According to MACE-MPA-0 (machine-learned potential), Fe2Pt7 (P-31m) (+1% uniaxial deformation along [0001]) has a volume of 15.1 Å³ per atom.

At the MACE-MPA-0 (machine-learned potential) level, SmAg2Ge2 (I4/mmm) (+1% biaxial strain parallel to (001)) shows a volume of 20.6 Å³ per atom.

According to PET-OMAD-S (machine-learned potential), Y2NiPdAs2 (Pmc2_1) (+0.8% uniaxial deformation along [010]) has a volume of 18.7 Å³ per atom.

At the TPSS level, CdSb2 (I4_122) shows a volume of 32.0 Å³ per atom.

At the PBEsol level, V2PdAuS4 (P312) shows a volume of 15.8 Å³ per atom.

When unstrained AuAl2 (Fm-3m) is measured, the volume is 18.00 Å³/atom (diffraction). At the LDA level, fluorite-type purple plague (+2% biaxial strain parallel to (111)) shows a volume of 18.1 Å³ per atom.

At the HSE06 level, CdPb4Se5 (I4/mmm) (+2% biaxial strain parallel to (110)) shows a volume of 29.5 Å³ per atom.

According to r2SCAN, Pd3Te8 (R-3) (+2.4% uniaxial deformation along [0001]) has a volume of 25.8 Å³ per atom.

At the r2SCAN level, Co2Pt3Ni3 (Pm) shows a volume of 12.6 Å³ per atom.

At the TM level, Ta4CrMo (Amm2) shows a volume of 16.4 Å³ per atom.

At the PBEsol level, Ga2TeSe4 (I4/m) (+1% uniaxial deformation along [001]) shows a volume of 25.3 Å³ per atom.

At the PET-OMAD-S+D3(BJ) (machine-learned potential) level, HfSnPt2S8 (C2/m) shows a volume of 19.6 Å³ per atom.